DFT results

- WNb2C3 in Amm2: LDA (remark: doubtful: it includes the strain energy of another functional's geometry) E<sub>form</sub> -0.19 eV per atom
- Cu4 Ni1 in I4/m, +1.2% biaxial strain in the (001) plane: HSE06 atomic volume 11.7 Å³/atom
- Ge1 Mg1 N2 in P6<sub>3</sub>/mmc, on the lattice of FeGeN2: r²SCAN calculated band gap 0.00 eV [lab value: Ge1 Mg1 N2 (Pna21): band gap 4.28 eV (film, optical transmittance)]
- Ca1 Cu3 Ge1 in P4mm: GGA-PBEsol lowest Γ-point phonon frequency excluding acoustic modes (imaginary reported as negative) 43.48 cm⁻¹
- MoNb2N3 in P63/mmc: r²SCAN basal-plane ρ<sub>e</sub>-ph at 300 K 36.70 μΩ·cm, phonon-limited resistivity along the c axis at 300 K 195.3 μΩ·cm, dimensionless electron–phonon coupling λ<sub>el</sub>-ph 0.716, electronic mean free path at T = 300 K 4.603 nm
- Cs2 S2 Te1 in Cmc2<sub>1</sub>: HLE16 orientationally averaged effective hole mass (harmonic average) 6.622 m_0
- cinnabar-type HgSe in P3221, +1.5% biaxial strain in the (11-20) plane: mBEEF calculated smallest direct gap 1.266 eV [lab value: unstrained HgSe (F-43m): band gap 0.0 eV (zero-gap material)]
- Au1 Ca2 Cu1 N1 in P4/mmm: r2SCAN+rVV10 DOS near E<sub>F</sub> (about ±0.2 eV) 0.422 states/eV per atom
- Mo2 O8 Zr1 in P-3m1: MS1 (remark: doubtful: it includes the strain energy of another functional's geometry) E<sub>form</sub> -2.45 eV per atom
- Al1 Ga2 Sb3 in Pmm2: PBE0 calculated smallest direct gap 1.623 eV
- H6 Os1 Th1 in R-3m, at 4 GPa: r²SCAN lowest Γ-point phonon frequency excluding acoustic modes (imaginary reported as negative) 74.07 cm⁻¹, ε<sub>∞</sub> (isotropic average) 8.342, static refractive index n(0) averaged over directions 2.888, optical anisotropy Δn (n<sub>e</sub> − n<sub>o</sub>) 0.068
- Na2 P1 Rb1 in Pmmn: PBEsol+D3(BJ) electron effective mass m* 0.10 m_0
- Mg1 Pb3 S3 Se1 in R3m: GGA-PBEsol E<sub>form</sub> -0.74 eV per atom
- TaNi2Cu in I-4m2, on the lattice of ZrNi2Cu: GGA-PBEsol basal-plane ρλ 7.630 10⁻¹⁶ Ω m², c-axis resistivity–mean free path product 39.07 10⁻¹⁶ Ω m²
- Be1 S1 Se1 Te1 Zn2 in C2: r2SCAN+D3(BJ) ε<sub>∞</sub> (isotropic average) 6.413, static refractive index n(0) averaged over directions 2.532
- In2AlN3 in P-3m1, +1.6% biaxial strain in the (0001) plane: r²SCAN strain energy per atom 7.997 meV atom⁻¹, average of the two in-plane principal stresses (tension taken as positive) 7.286 GPa
- Ag2 Br2 Hg1 I2 in P1, +1.5% biaxial strain in the (010) plane, other dimensions held: HSE06 calculated band gap 2.32 eV
- MoPt2Co in P4/mmm: TPSS DOS near E<sub>F</sub> (about ±0.2 eV) 0.814 states/eV per atom, average Fermi velocity 3.784 10⁵ m/s, spin polarization near E<sub>F</sub> -45.67 %, largest single-site spin moment (m<sub>max</sub>) 1.992 μB
- bromellite (BeO), -2% biaxial strain in the (10-10) plane: r²SCAN lattice constant c 4.282 Å, crystal density 3.127 g/cm^3, mean NN distance 1.625 Å, minimum first-shell distance around Be 1.625 Å, longest Be–X distance (X = first-shell neighbor) 1.639 Å, relative change in the (10-10) interplanar spacing 0.967 % [lab value: unstrained BeO (bromellite, P63mc): a = 2.693, c = 4.395 Å; unstrained BeO (α, P63mc): density 3.01 g/cm³]
- Y3Ni2Cu in P4/mmm: GGA-PBEsol E<sub>form</sub> -0.31 eV per atom
- ordered Sc<sub>0.2</sub>Ga<sub>0.8</sub>N in I4/m: r2SCAN+D3(BJ)-ATM low-frequency dielectric constant 238.9
- Co1 Ni5 in P2/m: AM05 net spin moment 0.83 Bohr magnetons per atom
- Pt1 S2 Se1 Sn1 in C2/m: HSE06 calculated band gap 1.96 eV
- Pt3 Si2 Sr1 in P6/mmm: SevenNet-0 (machine-learned potential) single-crystal elastic constant C44 34.72 GPa, VRH Poisson's ratio 0.419, polycrystalline P-wave velocity 3.918 km/s, polycrystalline shear wave velocity 1.462 km/s, Debye temperature derived from elastic moduli 187.7 K
- Hg2 O3 Sr1 in Immm: MACE-MPA-0 (machine-learned potential) (remark: without LO-TO splitting) maximum zone-center phonon frequency (no LO-TO splitting) 420 cm⁻¹
- Ta3NbCr8 in P-4m2: GGA-PBEsol DOS near E<sub>F</sub> (about ±0.4 eV) 1.072 states/eV per atom, Voigt–Reuss–Hill shear modulus 80.95 GPa, Young's modulus (Voigt–Reuss–Hill average) 219.8 GPa, maximum zone-centre phonon frequency ω<sub>max</sub> of the modelled cell 420.3 cm⁻¹, energy relative to the composition-weighted average of TaCr<sub>2</sub> and NbCr<sub>2</sub> in their Fd-3m forms -0.239 meV atom⁻¹, VRH Poisson's ratio 0.358
- Li5VO5 in C2/m: vdW-DF2 atomic volume 9.3 Å³/atom
- Ca1 Co2 O6 in P-31m, +2.25% uniaxial strain along [11-20]: PET-OMat-S (machine-learned potential) lowest Γ-point phonon frequency excluding acoustic modes (imaginary reported as negative) 165.8 cm⁻¹
- Hf1 N2 Sc1 in P4/mmm: HSE12s+SOC DOS near E<sub>F</sub> (about ±0.2 eV) 0.174 states/eV per atom, average Fermi velocity 10.93 10⁵ m/s
- Al1 In1 N6 Sc4 in P3m1: GGA-PBEsol (remark: without LO-TO splitting) maximum zone-center phonon frequency (no LO-TO splitting) 671 cm⁻¹
- K2 Na1 Sb1 in F-43m: GGA-PBEsol E<sub>form</sub> -0.41 eV per atom
- Sn1 Ti2 in P6<sub>3</sub>/mmc, +3% biaxial strain in the (0001) plane: r²SCAN (remark: without LO-TO splitting) maximum zone-center phonon frequency (no LO-TO splitting) 293 cm⁻¹